Benchmark for MnFeCoGa (F-43m)

### Net moment
| source | value | notes |
|---|---|---|
| r²SCAN | 1.468 μB/atom | calculated |
| optB88-vdW | 0.76 μB/atom | calculated |
| PBEsol | 0.762 μB/atom | calculated |
| PBE | 0.763 μB/atom | calculated |
| expt. | 0.8025 μB | saturation moment per atom, 5 K, SQUID magnetometry |
| expt. | 0.8 μB | saturation moment per atom, 5 K, SQUID magnetometry |

### Lattice constant a
| source | value | notes |
|---|---|---|
| PBEsol | 5.623 Å | calculated |
| expt. | 5.81 Å | powder XRD |
| expt. | 5.811 Å | 300 K, powder X-ray diffraction |